{"formula": "Fe2LuO4", "sg": "Pm", "xc": "r²SCAN+U", "atomic volume [Å3/atom]": 11.2, "measured": "Fe2LuO4 (R-3m): volume = 12.34 Å³/atom (diffraction)"}